DFT (PBE) run on SnGeSi4N8 [#6], -3% biaxial strain in the (001) plane finished: volume = 11.4 Å³ per atom
DFT (PBE) run on In2GaAlP2As2 [#6] finished: hole mass (harmonic mean over directions) = 0.122 m_e
DFT (PBE) run on MgSiN2 [R-3m] (remark: doubtful: it includes the strain energy of another functional's geometry) finished: energy relative to the Pna21 structure = 273.1 meV/atom
DFT (PBE) run on HfZrW4 [#216], +4.5% biaxial strain in the (001) plane finished: density of states within about 0.2 eV of the Fermi level = 0.481 states/eV per atom, energy relative to the unstrained cell = 65.28 meV/atom, mean in-plane stress, positive in tension = 11.68 GPa
DFT-LDA run on Ru2GeSi [#123], at 8 GPa finished: density of states within about 0.2 eV of the Fermi level = 0.151 states/eV per atom, mean Fermi velocity = 8.578 10⁵ m/s
SevenNet-0 (machine-learned potential) run on ThCo2H2 [#191] finished: lowest optical phonon at the zone centre (negative if imaginary) = -696.1 cm⁻¹
DFT-LDA run on zinc-blende gallium nitride (remark: without LO-TO splitting) finished: top optical phonon = 552 cm⁻¹ [experimental value: highest zone-centre phonon = 552 cm⁻¹]
BLYP run on ZrRuC [P-62m], +2.4% biaxial strain in the (11-20) plane finished: volume = 13.8 Å³ per atom
GFN1-xTB (tight binding) run on Si3Ge2Sn [#156], +1% biaxial strain in the (0001) plane, other dimensions held (remark: without LO-TO splitting) finished: top optical phonon = 441 cm⁻¹
SevenNet-0 (machine-learned potential) run on HfW3Mo2N6 [#12], -3.6% biaxial strain in the (001) plane finished: volume = 9.8 Å³ per atom
DFT (PBEsol) run on gallium(II) sulfide, 2D sheet, -1.5% biaxial strain in its plane (remark: doubtful; without LO-TO splitting) finished: top optical phonon = 374 cm⁻¹
r2SCAN meta-GGA run on δ1-molybdenum mononitride, +2.4% biaxial strain in the (0001) plane, other dimensions held finished: mean distance to the nearest neighbour = 2.209 Å, shortest distance from N to its first shell of neighbours = 2.209 Å, longest distance from N to its first shell of neighbours = 2.209 Å